Compound, Symmetry, Case, Method, Remark, Result, lab value
Ni₂GeSi, Pmn2₁, -2.4% uniaxial strain along [100], GGA-PBE, -, unit-cell edge length a 3.321 Å; b 5.402 Å; unit cell dimension c 5.773 Å; density ρ 6.995 g/cc; mean NN distance 2.325 Å; shortest Ni–neighbor distance in the first coordination shell 2.280 Å, -
CuCoTa, Cmcm, -, GGA-PBEsol, -, unit-cell edge length a 4.704 Å; b 8.291 Å; unit cell dimension c 7.829 Å; density ρ 13.20 g/cc; mean NN distance 2.486 Å; shortest Cu–neighbor distance in the first coordination shell 2.325 Å, -
Al₂GaBAs₄, Cm, at 3 GPa, GGA-PBE, doubtful, unit-cell edge length a 27.02 Å, -
rutile TiO₂, -, +1% uniaxial strain along [001], GGA-PBEsol, -, unit-cell edge length a 4.579 Å; unit cell dimension c 2.972 Å; density ρ 4.257 g/cc; mean NN distance 1.952 Å; shortest O–neighbor distance in the first coordination shell 1.952 Å; maximum first-shell O–neighbour separation r_max 1.972 Å, "unstrained TiO2 (rutile, P42/mnm): a = 4.584, c = 2.953 Å, density = 4.24 g/cm³ (specific gravity of mineral)"
β-AlCo, -, +1.5% uniaxial strain along [111], GGA-PBEsol, -, unit-cell edge length a 2.832 Å; density ρ 6.284 g/cc; mean NN distance 2.443 Å; shortest Al–neighbor distance in the first coordination shell 2.443 Å; maximum first-shell Al–neighbour separation r_max 2.481 Å; average lateral strain -0.277 %, "unstrained AlCo (CsCl type, Pm-3m): a = 2.85 Å; unstrained AlCo (B2, Pm-3m): density = 6.14 g/cm³ (from lattice parameters)"
Cd₂HgSeTe₂, I4̄m2, -, GGA-PBE, -, unit-cell edge length a 4.601 Å; unit cell dimension c 19.40 Å; density ρ 6.143 g/cc; mean NN distance 2.790 Å, -
MoWO₆, P2₁/m, +1% biaxial strain in the (001) plane, GGA-PBE, -, unit-cell edge length a 6.771 Å; b 5.383 Å; unit cell dimension c 6.640 Å; density ρ 5.336 g/cc; mean NN distance 1.825 Å; shortest Mo–neighbor distance in the first coordination shell 1.725 Å, -
BiPO₄, Cmcm, at 12 GPa, GGA-PBEsol, -, unit-cell edge length a 6.779 Å; b 6.147 Å; unit cell dimension c 6.931 Å; density ρ 6.991 g/cc; mean NN distance 1.663 Å; shortest P–neighbor distance in the first coordination shell 1.536 Å, BiPO4 (P21/m) at ambient pressure: density = 6.323 g/cm³
HfTi3Si3Ge, Pm, -, GGA-PBE, -, unit-cell edge length a 5.110 Å; b 3.709 Å; unit cell dimension c 6.688 Å; density ρ 6.275 g/cc; mean NN distance 2.539 Å; cell angle beta (conventional cell) 90.50 degrees, -
Al₃In₂CuO₈, Cm, +0.8% biaxial strain in the (001) plane, GGA-PBE, -, unit-cell edge length a 17.24 Å; b 3.296 Å; unit cell dimension c 5.697 Å; density ρ 5.178 g/cc; mean NN distance 1.908 Å; shortest In–neighbor distance in the first coordination shell 2.135 Å, -
La3ReO8, Cmcm, -0.5% uniaxial strain along [100], GGA-PBEsol, -, unit-cell edge length a 8.584 Å; b 12.37 Å; unit cell dimension c 6.213 Å; density ρ 7.358 g/cc; mean NN distance 2.076 Å; shortest Re–neighbor distance in the first coordination shell 1.838 Å, -
Al₂GaInO₆, R3, -1.5% uniaxial strain along [11-20], GGA-PBE, -, unit-cell edge length a 5.073 Å; unit cell dimension c 13.53 Å; density ρ 5.584 g/cc; mean NN distance 1.917 Å; shortest Ga–neighbor distance in the first coordination shell 1.959 Å; maximum first-shell Ga–neighbour separation r_max 2.108 Å, -
Fe₃Mn₂, Fmmm, -, GGA-PBEsol, -, unit-cell edge length a 2.759 Å; b 3.900 Å; unit cell dimension c 19.86 Å; density ρ 8.623 g/cc; mean NN distance 2.389 Å; shortest Fe–neighbor distance in the first coordination shell 2.389 Å, -
SrY2Si2, P4mm, -2% uniaxial strain along [001], GGA-PBE, -, unit-cell edge length a 5.218 Å; unit cell dimension c 6.717 Å; density ρ 2.921 g/cc; mean NN distance 2.858 Å; shortest Si–neighbor distance in the first coordination shell 2.769 Å; maximum first-shell Si–neighbour separation r_max 3.012 Å, -
CaGe₂, P6₃mc, +3% biaxial strain in the (0001) plane, GGA-PBEsol, -, unit-cell edge length a 4.113 Å; unit cell dimension c 9.831 Å; density ρ 4.273 g/cc; mean NN distance 2.726 Å; shortest Ge–neighbor distance in the first coordination shell 2.600 Å; maximum first-shell Ge–neighbour separation r_max 2.600 Å, -
arsenopyrite FeAsS, -, -, GGA-PBEsol, -, unit-cell edge length a 5.663 Å; b 5.592 Å; unit cell dimension c 5.684 Å; density ρ 6.488 g/cc; mean NN distance 2.223 Å; cell angle beta (conventional cell) 112.2 degrees, "a = 5.761, b = 5.684, c = 5.767 Å (single crystal, 298 K, single-crystal X-ray diffraction, on the paper's own axes), density = 6.1 g/cm³ (arsenopyrite, specific gravity)"